Calculated properties

| compound | space group | case | method | remark | result | experiment |
|---|---|---|---|---|---|---|
| Si: the Si(001) surface with 1 B, 1 Cl and 2 Si added, structure f07881 | - | - | Our DFT code (PBEsol) | - | relative energy (starting structure = 0) -0.65 eV | - |
| YTh3O4Te4 | P4mm, no. 99 | without spin polarization | r2SCAN meta-GGA | - | volume 22.4 Å³/atom | - |
| double perovskite Sr2CoNbO6 | Fm-3m, no. 225 | - | r2SCAN meta-GGA | - | volume 11.7 Å³/atom | - |
| Al2TeS2 | Cmc21, no. 36 | phosphorus substituting for sulfur (PS) | r²SCAN+rVV10, against HSE06's band edges | - | donor level below the CBM 3.09 eV; height of the impurity acceptor level above the valence-band edge 0.89 eV; deepest defect level measured from the nearest band edge 0.89 eV | - |
| Zn3AsI3 | Amm2, no. 38 | - | r2SCAN meta-GGA | - | magnetization M 0.00 μ_B/atom | - |
| GdRu2GeC | Cmcm | interstitial H | r2SCAN meta-GGA | - | binding energy of a single interstitial H atom -0.20 eV; relaxation volume of one H interstitial 2.4 Å3; Δμ_tot of the cell upon incorporation of a single H atom 14.26 Bohr magnetons | - |
| Ba2AgInTe4 | I-42m | - | r2SCAN meta-GGA | - | density ρ 6.19 g/cm³; signed distance to the hull of all other phases (positive above) 63 meV/atom; energy of cohesion 3.50 eV/atom | - |
| SrSnAs2 | R-3m, no. 166 | - | r²SCAN+rVV10 | - | E_f -0.60 eV/atom | - |
| LiTmS2 | P4/mmm | - | r2SCAN meta-GGA | - | area-averaged γ of the equilibrium crystal shape (ECS) 0.55 J m-2; area fraction of the dominant facet family in the Wulff shape 60 %; Wulff shape flatness 1; elongation ratio of the Wulff shape 2.07; sphericity of the equilibrium crystal shape 0.84; formation energy of a 5-nanometer particle -1.960 eV/atom | - |
| sodium zirconate | C2/m, no. 12 | - | r2SCAN meta-GGA | - | E_f -2.81 eV/atom | Na2ZrO3 (C2/c): formation enthalpy = -1686 kJ/mol (powder, 298.15 K, hydrofluoric-acid solution calorimetry) |
| (310)-oriented Tl2AlSe2Br surface | Cccm, no. 66 | - | r²SCAN+rVV10 | - | specific surface energy 0.28 J m-2 | - |
| ZnTe–35% CdTe solid solution with 10^20.2 cm⁻³ As doping, grown at 1000 °C (anion share 0.15) | - | - | Our DFT code (r²SCAN) | - | log₁₀ of the valence-band hole concentration in cm⁻³ 20.20; log10 of the compensating charge concentration in cm⁻³ 17.46 | - |
| (021)-oriented LiMgTa4O12 surface | Cmmm, no. 65 | - | r2SCAN meta-GGA | - | specific surface energy 1.27 J m-2 | - |
| 900 °C-grown Ge with 10^20.45/cm³ Ga doping and 10^20.7/cm³ Sn co-doping | - | - | HSE (25% exact exchange in Si, 33% in Ge) defect energies in mass action | in holes, at the solubility limit | log₁₀(doping limit/cm⁻³) 20.72 | - |
| silver plumbite | C2/c, no. 15 | - | r²SCAN+rVV10 | - | E_f -0.65 eV/atom | - |
| HfBH | Cmcm, no. 63 | - | r2SCAN meta-GGA | - | volume 9.4 Å³/atom | - |
| thallium tetrachlorogallate | I-42m, no. 121 | - | r²SCAN+rVV10 | - | magnetization M 0.00 μ_B/atom | - |
| ordered fcc (L1_2) Co3Ta at a degree of Ta richness of 0.8 | - | - | VASP (PBEsol) | - | average surface energy γ_avg 2.95 J m-2; scatter in the work function φ 473 meV; mean surface stress 2.26 N/m | - |
| (111)-oriented Ra2RuH6 surface | Fm-3m, no. 225 | - | r²SCAN+rVV10 | - | ionisation energy 2.62 eV | - |
| Na2Sn2O3 | Pmc21, no. 26 | - | r2SCAN meta-GGA | - | volume 17.8 Å³/atom | - |
| silicon doped with 1×10¹³ cm⁻³ of gallium at a strain of +0.45% | - | - | effective-mass theory with HSE06 parameters and dopant level | - | binding energy 44.1 meV | - |
| Co3BeGa2 | P-3m1, no. 164 | - | DFT (PBE) | - | density ρ 8.20 g/cm³; signed distance to the hull of all other phases (positive above) 8 meV/atom; energy of cohesion 4.27 eV/atom; electronic density of states at the Fermi level N(EF) 0.33 per eV per atom | - |
| chalcopyrite silver indium telluride | - | - | r²SCANh | - | E_f -0.42 eV/atom | formation enthalpy = -115 kJ/mol (at 298 K, by electromotive force measurements) |
| holmium oxyfluoride | P-43m, no. 215 | - | HSE06 hybrid DFT | 4f levels left out | calculated energy gap 6.86 eV | - |
| BaRh2B2 | I4/mmm, no. 139 | - | DFT (PBE) | - | density ρ 6.86 g/cm³; signed distance to the hull of all other phases (positive above) -43 meV/atom; energy of cohesion 5.66 eV/atom; electronic density of states at the Fermi level N(EF) 0.23 per eV per atom | - |
| B1 indium nitride | - | - | r²SCAN+rVV10 | - | E_f -0.02 eV/atom | InN (P63mc): formation enthalpy = -4.2 kcal/mol (298 K) |
| surface of H2N–Si–O–Si(NH)–F dimers (strain ε = +2%) | - | - | VASP (PBE, half hole) | - | Si(2p) core-electron binding energy shift at the left atom 1.43 eV; shift in 2p binding energy of the Si atom on the right 1.98 eV | - |
| gamma′-Ni3Al | Pm-3m | no spin | DFT (PBE) | - | volume 11.3 Å³/atom | - |
| (211)-oriented L12 LiAu3 surface | - | - | DFT (PBE) | - | specific surface energy 0.87 J m-2 | - |
| MoO2-type technetium dioxide | - | without spin polarization | r2SCAN meta-GGA | - | E_f -1.63 eV/atom | TcO2 (P21/c): formation enthalpy = -457.9 kJ/mol (solution calorimetry) |
| Ag3TaS4 | I-42m, no. 121 | - | r²SCAN+rVV10 | - | calculated min. direct gap 2.14 eV | - |
| DyNbO4 | I41/a | - | r2SCAN meta-GGA | 4f moments left out | magnetization M 0.00 μ_B/atom | - |